{"formula": "FePd6Au", "sg": "#225", "xc": "DFT (r2SCAN)", "volume [Å³ per atom]": 15}
{"formula": "ScSb", "sg": "#194", "xc": "DFT (r2SCAN)", "volume [Å³ per atom]": 26, "experiment": "ScSb (Fm-3m): volume 25.14 Å³/atom (diffraction)"}
{"formula": "Ca3La2Fe2Nb2As2N6S", "sg": "I4/mmm", "xc": "DFT (r2SCAN)", "volume [Å³ per atom]": 17}
{"formula": "Co2Zr2TaN5", "sg": "#8", "xc": "r2SCAN+rVV10", "volume [Å³ per atom]": 11}
{"formula": "GaSnTaS5", "sg": "#147", "xc": "r2SCAN+rVV10", "volume [Å³ per atom]": 22}
{"formula": "SbSiSe4", "sg": "C2/m", "xc": "r2SCAN+rVV10", "volume [Å³ per atom]": 28}
{"formula": "BaYZrPdAu", "sg": "#139", "xc": "DFT (r2SCAN)", "volume [Å³ per atom]": 30}
{"formula": "Ge5C2F2", "sg": "#63", "xc": "r2SCAN+rVV10", "volume [Å³ per atom]": 16}